DFT results

GaS (gallium monosulfide) (R3̄m, No. 166), ultrathin sheet, 2 layers thick by r2SCAN+D3(BJ) => EA 3.6 eV
ordered WS₁.₅Se₀.₅ (Pm, No. 6), ultrathin sheet, 3 layers thick by vdW-DF-cx (remark: doubtful) => EA 4.3 eV
3R-WS2 (R3m), sheet, 1 layer by DFT-LDA => EA 3.7 eV
wurtzite aluminium antimonide(101̄0), 15.0 Å thick layer by LAK => EA 3.6 eV [experiment: AlSb (zincblende, F-43m): electron affinity 3.6 eV (300 K)]
alpha-magnesium dihydride(100), 6.7 Å thick layer by r2SCAN+D3(BJ)-ATM => EA 2.4 eV
AuBr (aurous bromide) (P4₂/ncm, No. 138), ultrathin sheet, 5 layers thick by HSE06@PBE => EA 3.4 eV
ordered WSe₀.₅Te₁.₅ (C2/m, No. 12), ultrathin sheet, 2 layers thick by rev-vdW-DF2 => EA 3.8 eV
ordered AlP₀.₆As₀.₄(100) (Imm2, No. 44), 7.9 Å thick layer by DFT (PBEsol) => EA 4.4 eV
ordered Al₀.₂₅In₀.₇₅Se (P1, No. 1), ultrathin sheet, 2 layers thick by DFT-LDA (remark: doubtful) => EA 4.1 eV
GaAlPSb(112̄0) (R3m, No. 160), 4.1 Å thick layer by HSE06@PBE => EA 3.4 eV
WMoS₂Te₂ (Cm, No. 8), ultrathin sheet, 2 layers thick by r2SCAN+D3(BJ) => EA 3.9 eV
H₄NBr phase IV(110), 14.0 Å thick layer by DFT (PBEsol) => EA 1.8 eV
beta-indium(II) selenide, ultrathin sheet, 2 layers thick by PBE0@PBE => EA 4.1 eV [experiment: InSe (layered, R3m): electron affinity 4.45 eV (few layers)]
alpha-quartz silicon(IV) oxide(0001) (P3₂21, No. 154), 7.4 Å thick layer by r2SCAN meta-GGA => EA 4.8 eV [experiment: SiO2 (amorphous): electron affinity 0.9 eV (298 K)]
Sc2Ge2S5 (P-3m1), sheet, 1 layer by rev-vdW-DF2 => EA 5.2 eV
ordered Cs₀.₅Rb₀.₅I(112̄0) (R3̄m, No. 166), 8.1 Å thick layer by DFT (PBE) => EA 1.8 eV
SnSi₂Ge₃(010) (Imm2, No. 44), 12.1 Å film with H-terminated surfaces by DFT-LDA => EA 3.4 eV
SnGeSeTe (Pm), sheet, 2 layers by HSE06@PBE (remark: doubtful) => EA 4.5 eV
MgCd₂O₃(112̄0) (P3m1, No. 156), 8.7 Å thick layer by HSE06 hybrid DFT => EA 4.3 eV
ordered In₀.₆Al₀.₄P(112̄0) (R3m, No. 160), 6.1 Å thick layer by AM05 => EA 4.6 eV
ordered In₀.₅Ga₀.₅Te (P6₃mc, No. 186), ultrathin sheet, 3 layers thick by r2SCAN+D3(BJ) (remark: doubtful) => EA 4.0 eV
alpha-germanium(II) telluride(112̄0) (R3m, No. 160), 8.3 Å thick layer by r2SCAN meta-GGA => EA 4.0 eV [experiment: GeTe (R3m): electron affinity 4.2 eV (2e+20 carriers per cm³, from Al-Al2O3-GeTe junction, tunnelling)]
Sc₂InGaO₆(101̄0) (P3̄m1, No. 164), 5.8 Å thick layer by HSE06 hybrid DFT => EA 4.0 eV
TiS₂ (titanium disulphide) (I4̄2d, No. 122), (110) facet, 9.5 Å thick layer by DFT (PBE) => EA 5.2 eV